Calculated properties

formula	space group	system	theory	average volume per atom [Å^3/atom]	experimental value
NaHZnP2O7	P-1	+3% uniaxial strain along [100]	SevenNet-l3i5 (machine-learned potential)	11.4	unstrained NaHZnP2O7 (P-1): volume 10.75 Å³/atom (diffraction)
TaVCSi	R3m	-	GGA-PBE	13.0	-
PtPdSi₂	Pmn2₁	-	GGA-PBE	15.2	-
ordered In₀.₇₅Ga₀.₂₅Te	I-42m	-	LDA	28.5	-
Mg₂SbBr	R-3m	-	r²SCAN	26.7	-
ordered Hf₀.₅Ti₀.₅O₂	P2₁	+0.5% axial strain in the [100] direction	PET-MAD-S 1.6+D3(BJ) (machine-learned potential)	10.6	-
ZrTi3Se8	P-4m2	-	GFN1-xTB (tight binding)	23.0	-
Nb₂MoN₃	P-6m2	-	r²SCAN	10.6	-